With rMS-RPBEl, we obtain for trigonal Al2BP2As (P3m1) (-0.5% isotropic strain within the (10-10) plane) a strain-induced change in total energy of 0.638 meV per atom and a half-trace of the in-plane stress tensor (compression negative) of -1.070 GPa. Calculations on trigonal Pb2CdS2Se (P-3m1) with DFT (PBEsol) yield a harmonic average of the effective mass of holes over crystal directions of 0.486 m0, a G_VRH of 24.78 GPa, a modulus of elasticity (Hill average) of 65.90 GPa, an elastic stiffness c11 of 92.66 GPa and an elastic stiffness c12 of 50.57 GPa. Calculations on Ti3MoAl4 (C2/m) with DFT (PBEsol) yield a K0 of 137 GPa. Calculations on tetragonal Rh4Pt intermetallic (I4/m) with hybrid DFT (HSE06) yield an electronic DOS in a window of about ±0.2 eV centered on the Fermi energy of 0.954 states/eV per atom. With PET-OMAD-S (machine-learned potential), we obtain for tetragonal sodium lithium telluride NaLiTe (P4/nmm) an elastic stiffness c44 of 14.77 GPa, a VRH Poisson's ratio of 0.245, a longitudinal acoustic velocity (polycrystalline average) of 3.472 km s⁻¹, a polycrystalline shear wave velocity of 2.017 km s⁻¹ and a Debye temperature ΘD from the average sound velocity of 229.6 K. Calculations on 2H delafossite CuAlO2 (+0.8% isotropic strain within the (10-10) plane) with hybrid DFT (HSE06) yield a calculated band-gap energy of 3.39 eV. Calculations on orthorhombic Ca2Y2AgAuTe6 (Amm2) with DFT (r2SCAN) (remark: doubtful) yield an average high-frequency dielectric constant of 8.965 and a n_avg (long-wavelength limit, mean over directions) of 2.994. With DFT (PBEsol), we obtain for monoclinic Ga2SSe2 (Cm) an E_form of -0.59 eV atom⁻¹. With DFT (r2SCAN), we obtain for rhombohedral Ba2STe (R3m) a calculated band-gap energy of 2.62 eV. Calculations on orthorhombic Zn2GeO4 (Cmmm) with PBEsol+D3(BJ) (remark: doubtful: it includes the strain energy of another functional's geometry) yield an E_form of -1.55 eV atom⁻¹. Calculations on hexagonal aluminum boride AlB2 (P6/mmm) with MACE-MPA-0 (machine-learned potential) yield a mean atomic volume of 8.4 Å³ per atom. Calculations on Sn3Te (P4/mmm) with hybrid DFT (HSE06) (remark: doubtful) yield an electronic DOS in a window of about ±0.2 eV centered on the Fermi energy of 0.363 states/eV per atom and a mean carrier speed at the Fermi energy of 8.593 10⁵ m/s. Calculations on rhombohedral RbZn2BO3Br2 (R32) with DFT (PBEsol) yield a calculated band-gap energy of 3.74 eV. In the lab, it shows an optical gap of 5.79 eV (UV absorption edge). With optPBE-vdW, we obtain for KRb3Sr4Bi3As (I4mm) a mean atomic volume of 45.6 Å³ per atom. Calculations on rhombohedral strontium zirconium lead oxide Sr2ZrPbO6 (R3) with WC (remark: doubtful) yield a harmonic average of the effective mass of holes over crystal directions of 1.837 m0. Calculations on orthorhombic ZrSiC2 (Pmn21) with DFT (r2SCAN) yield a mean atomic volume of 11.8 Å³ per atom. Calculations on triclinic zirconium titanium vanadium oxide ZrTiV2O8 (P1) with MVS yield an electronic DOS in a window of about ±0.4 eV centered on the Fermi energy of 0.302 states/eV per atom, a spin polarization near the Fermi level of 99.53 % and a maximum site-projected spin moment of 1.053 μ_B. Calculations on trigonal InB5Sb6 (P3m1) with hybrid DFT (HSE06) yield a calculated band-gap energy of 0.00 eV. With DFT (PBEsol), we obtain for Ti6NiAs2 (P-62m) a mean atomic volume of 15.2 Å³ per atom. Calculations on trigonal Pt4Se3S5 (P3m1) with mBEEF (remark: doubtful: it includes the strain energy of another functional's geometry) yield an E_form of -0.37 eV atom⁻¹. Calculations on tetragonal yttrium lutetium hydride YLuH4 (P4/nmm) (periodic 2/2 multilayer) with MACE-MPA-0 (machine-learned potential) yield an E_form of -0.76 eV atom⁻¹. Calculations on BaGaBO3F2 (P63/m) (on the lattice of BaAlBO3F2) with r2SCAN-L yield a calculated minimum direct band gap of 6.001 eV. With DFT (r2SCAN), we obtain for trigonal ruthenium cobalt lead oxide RuCoPbO6 (P312) (at p = 2 GPa) (remark: without LO-TO splitting) an ω_max(Γ) of 638 1/cm. With DFT (PBEsol), we obtain for cubic lithium vanadium telluride Li3VTe4 (P-43m) (remark: doubtful) an average high-frequency dielectric constant of 4.821 and a n_avg (long-wavelength limit, mean over directions) of 2.196. Calculations on rhombohedral CoNi3 intermetallic (R-3m) (+2.4% (0001) biaxial strain, out-of-plane dimension fixed) with DFT (r2SCAN) yield a magnetic moment per atom of 1.02 Bohr magnetons per atom. Experiment gives unstrained Co0.25Ni0.75 (alloy, fcc, Fm-3m) a saturation moment per atom of 0.876 μB (298 K). With DFT (PBEsol), we obtain for tetragonal TaIr4Al5 intermetallic (P4/mmm) (remark: without LO-TO splitting) an ω_max(Γ) of 444 1/cm. Calculations on rhombohedral BaCaSe2O6 (R-3) with SevenNet-0+D3(BJ) (machine-learned potential) yield an elastic stiffness c44 of 21.12 GPa, a VRH Poisson's ratio of 0.317, a longitudinal acoustic velocity (polycrystalline average) of 4.372 km s⁻¹, a polycrystalline shear wave velocity of 2.261 km s⁻¹ and a Debye temperature ΘD from the average sound velocity of 293.1 K. Calculations on monoclinic TlHI2 (C2/c) with TASK yield a harmonic average of the effective mass of holes over crystal directions of 0.933 m0. With r2SCAN+rVV10, we obtain for trigonal HfZrSe3Te (P3m1) (+2% isotropic strain within the (0001) plane) a lowest Γ-point phonon frequency excluding acoustic modes (imaginary reported as negative) of 22.26 1/cm. With PET-MAD-S 1.6 (machine-learned potential), we obtain for orthorhombic strontium yttrium lithium selenide SrYLiSe3 (Cmcm) a mean atomic volume of 25.2 Å³ per atom. With PET-OMAD-S (machine-learned potential), we obtain for orthorhombic TiZnAl intermetallic (Immm) a G_VRH of 73.26 GPa, a modulus of elasticity (Hill average) of 179.5 GPa, a VRH Poisson's ratio of 0.225, a longitudinal acoustic velocity (polycrystalline average) of 6.346 km s⁻¹, a polycrystalline shear wave velocity of 3.781 km s⁻¹ and a Debye temperature ΘD from the average sound velocity of 503.6 K. Calculations on tetragonal yttrium nickel copper carbide Y2NiCuC (P4/mmm) with MACE-MPA-0 (machine-learned potential) yield a K0 of 93 GPa.